Computed values

Compound; Space group; Functional; Remark; Result; measured
Hf2Te13; C2/m; r2SCAN+D4; -; volume 33.8 Å³/atom; -
(130)-oriented Al2Be2CaN4 surface; P4/m; r2SCAN; -; surface energy 1.43 J/m2; -
(001)-oriented Bi6PdRh surface; Pmmn; r2SCAN; -; surface energy 0.53 J/m2; -
Hf3Sc6Na2N6; P6_3/mmc; r2SCAN+rVV10; the magnetic order is undecided; net magnetic moment 0.00 μB/atom; -
AgNpO4; Cmmm; r2SCAN; -; "density 7.75 g/cm³; energy above competing phases 25 meV/atom; cohesive energy 5.12 eV/atom"; -
ZnCdRb2H2Te2; P2_1/m; r2SCAN+rVV10; -; "density 4.07 g/cm³; energy above competing phases 50 meV/atom; cohesive energy 2.40 eV/atom"; -
orthorhombic BeSiN2; -; r2SCAN+rVV10; -; bulk modulus 238 GPa; -
cubic Y2O3; -; HSE06; -; volume 14.8 Å³/atom; volume = 14.90 Å³/atom (295 K, diffraction)